Simulation summary

Q: What does rev-vdW-DF2 give for 2H graphite (carbon) (at 2 GPa)?
A: The change in volume is -4.013 %.

Task: estimate the DFT-PBE result for CdPd (P-6m2, no. 187).
Answer: resistivity times mean free path, ρλ (in the basal plane) 9.902 10⁻¹⁶ Ω m² and resistivity times mean free path, ρλ (along c) 11.52 10⁻¹⁶ Ω m²

In the lab, LiI (P63mc) shows an optical gap of 6.12 eV (film, exciton spectrum).
Q: What does BLYP give for hexagonal lithium iodide (+4.5% shear strain between [11-20] and [0001])?
A: The calculated smallest direct gap is 4.292 eV.

Q: What does DFT-PBEsol give for SrPd2As2 (I4/mmm, no. 139)?
A: The volume is 19.4 Å³ per atom.

Q: What does DFT-PBE give for HfZr3Al2C2 (P3m1, no. 156)?
A: The volume is 17.3 Å³ per atom.

Task: estimate the WC result for TaNbSi (P3m1).
Answer: density of states within about 0.2 eV of the Fermi level 0.494 states/eV per atom and mean Fermi velocity 5.180 10⁵ m/s

Task: estimate the PBE0 result for In2GaN3 (I4/mmm, no. 139).
Answer: calculated band gap 1.87 eV

Q: What does DFT-PBEsol give for LiScS2 (R-3m, no. 166) (at 2 GPa)?
A: The mean electron mass is 0.49 electron masses.